First-principles data

| Crystal | Case | Functional | Remark | Highest-frequency Γ mode without LO–TO splitting [1/cm] | observed |
|---|---|---|---|---|---|
| α-bismuth telluride | uniaxial strain ∥ [11-20]: +3% | rev-vdW-DF2 | without LO-TO splitting | 135 | unstrained Bi2Te3 (R-3m): highest zone-centre phonon = 137.6 cm⁻¹ (4 K, Raman scattering) |